Computed values

hexagonal MoSSe (P6₃mc, No. 186), under biaxial strain of +1.5% in the (0001) plane by PBE+D3(BJ) (remark: without LO-TO splitting) → top optical phonon 431 cm⁻¹ [expt.: MoSSe (P3m1): highest zone-centre phonon = 442 cm⁻¹ (film, 1 layer, 10 K, Raman)]
trigonal Cd₂Zn₂S₃Se (P3m1, No. 156) by MACE-MPA-0 (machine-learned potential) (remark: without LO-TO splitting) → top optical phonon 300 cm⁻¹
alpha-nickel(II) sulfide (P6₃/mmc, No. 194) by r2SCAN (remark: without LO-TO splitting) → top optical phonon 295 cm⁻¹ [expt.: NiS (R3m): highest zone-centre phonon = 370 cm⁻¹ (Raman)]
In2GaP3 (Imm2), -0.8% uniaxial strain along [001] by r2SCAN (remark: without LO-TO splitting) → top optical phonon 367 cm⁻¹